According to r2SCAN, the (001) surface of Sm2Ir2Cu [Immm] has a work function φ of 2.28 eV. According to r²SCAN, for the best-conducting or the mean polarisation, ordered Mg1.5Zn0.5Au [P-3m1, trigonal] has a lowest plasmon energy for the electric field along the most conductive direction or averaged over directions of 9.12 eV. At the r2SCAN level, BaPt5Ge2 [Immm, orthorhombic] shows a bulk modulus B0 of 144 GPa. According to r2SCAN, MgO has an atomic volume of 9.3 A^3/atom. In the lab, MgO (Fm-3m) shows a volume of 9.34 Å³/atom (diffraction). According to r2SCAN, the BaBi2O6 (0001) surface [P-31m, trigonal] (remark: perhaps lowered by a distortion) has a surface energy γ of 1.47 J/m^2. According to r2SCAN, the LaYO2 (11-23) surface [R-3m, rhombohedral] has a surface energy γ of 0.82 J/m^2. According to strained cells' stresses (r²SCAN), MgCdZn2O4 [I-42m, tetragonal] has a longitudinal modulus M passed to AMSET of 178 GPa. At the r2SCAN level, the Nb2Mn3Al (10-13) surface [P63/mmc, hexagonal] shows a surface energy γ of 2.32 J/m^2.